Calculated properties

| compound | space group | system | method | remark | result | experimental value |
|---|---|---|---|---|---|---|
| GaCd$_2$LiSe$_4$ | I-42m | - | vdW-DF-C09 | - | directional harmonic mean hole mass ⟨1/m$_h$*⟩⁻¹ 0.334 m_e | - |
| BiNiAuAg | P3m1 | - | PET-OMat-S (machine-learned potential) | - | lowest ω$_{opt}$(Γ) (< 0 if imaginary) 39.39 cm^-1 | - |
| C$_4$H$_4$N$_8$O$_2$ | P2$_1$/c | -2.4% uniaxial strain along [001] | HSE06+D3 | - | lattice parameter along the a axis 7.820 Å; b-axis length 6.326 Å; cell parameter along the c axis 7.597 Å; mass per unit volume 1.792 g/cm3; mean distance to the closest neighbouring atom 1.167 Å; d$_{min}$(N–first shell) 1.020 Å | C4H4N8O2 (P21/c): a = 7.581, b = 6.325, c = 7.891 Å (single crystal, 153 K, single-crystal X-ray diffraction, on the paper's own axes) |
| CuRu$_2$Zr$_3$ | P4/mmm | - | GGA-PBEsol | - | calculated bandgap 0.00 eV | - |
| HgPd$_2$Sc$_3$ | P4/mmm | on the lattice of Sc3Cu2Hg | HSE12s | - | calculated bandgap 0.00 eV | - |
| Rb2Sc2Bi2Te | I4/mmm | on the lattice of Rb2Sc2Bi2Se | GGA-PBEsol | - | near-Fermi-level density of states (DOS, window half-width ≈ 0.2 eV) 0.239 states/eV per atom | - |
| Ta$_6$ON$_5$ | I4/mmm | - | SCAN | doubtful: it includes the strain energy of another functional's geometry | enthalpy of formation -1.10 eV per atom | - |
| AgK$_5$As$_2$ | R-3m | on the lattice of Rb5AgAs2 | GGA-PBEsol | - | mean distance to the closest neighbouring atom 3.162 Å; average first-shell bond length around the K site 3.781 Å | - |
| Pb2AlGaSn2H2 | P3m1 | - | MACE-MPA-0 (machine-learned potential) | - | atomic volume 21.8 Å3/atom | - |
| AlZn$_2$Y | P6$_3$/mmc | - | HSE06 | - | calculated bandgap 0.00 eV | - |
| 2H-WSe$_2$ | P6$_3$/mmc | - | TASK | - | electron band mass 0.54 m_e | - |
| ordered Mg$_{0.5}$Zn$_{0.5}$MoO$_4$ | P2 | - | WC | - | calculated bandgap 2.40 eV | - |
| NiGe$_2$ | Cmce | +1% biaxial strain in the (010) plane | r²SCAN | doubtful | energy difference ΔE with respect to the unstrained lattice 2.003 meV atom⁻¹ | - |
| O3-type CoNaO$_2$ | - | - | HSE03 | - | calculated bandgap 3.73 eV | - |
| FeIr2 | P-3m1 | spins parallel | AM05 | - | net magnetization 0.77 Bohr magnetons per atom | - |
| SnFeRuZr | P-43m | - | HSE06 | doubtful: it includes the strain energy of another functional's geometry | total-energy difference E − E(ordered F-43m) 4.150 meV atom⁻¹ | - |